DFT results

BaSb$_{3}$ (space group P2$_{1}$/c, #14), biaxially strained by -2.4% in the (001) plane by PBEsol (remark: doubtful: the gap is so narrow that the bands may be crossed or inverted) => theoretical E$_{g}$ (direct) 0.412 eV
Ca3Ga2O6 (space group I4/mmm) by PBEsol+D3 => theoretical E$_{g}$ (direct) 2.409 eV
Pb$_{2}$CdSnTe$_{4}$ (space group R-3m, #166) by HISS => theoretical E$_{g}$ (direct) 1.021 eV, direction-averaged hole mass m$_{h}$ (harmonic mean) 0.209 m_0
K$_{2}$GeClBr$_{5}$ (space group I4mm, #107) by CAM-B3LYP => theoretical E$_{g}$ (direct) 4.723 eV
Ga6BAs7 (space group R3m) by HSE06 => theoretical E$_{g}$ (direct) 0.648 eV
Na3TaS4 (space group I-42m) by SCAN0 => theoretical E$_{g}$ (direct) 4.968 eV
K$_{2}$ZrTiO$_{6}$ (space group Cm, #8), uniaxially strained by +1.6% along [100], zero transverse strain by r2SCAN+rVV10 => theoretical E$_{g}$ (direct) 2.826 eV
LaPtSbO$_{6}$ (space group P312, #149), biaxially strained by -2.4% in the (10-10) plane by mTASK => theoretical E$_{g}$ (direct) 3.438 eV
BaPbSnO$_{4}$ (space group Cmc2$_{1}$, #36) by HSE06 => theoretical E$_{g}$ (direct) 4.432 eV
In$_{4}$C$_{2}$SSe (space group I-4, #82) by r2SCAN => theoretical E$_{g}$ (direct) 0.791 eV
MgPbSnTe$_{3}$ (space group P3m1, #156) by HSE06 => theoretical E$_{g}$ (direct) 0.927 eV
BaMgF4 (space group Cmcm), +3% uniaxial strain along [010] by SCAN0 => theoretical E$_{g}$ (direct) 10.29 eV [experiment: unstrained BaMgF4 (Cmc21): optical gap 9.5 eV (absorption onset from transmission and excitation spectra)]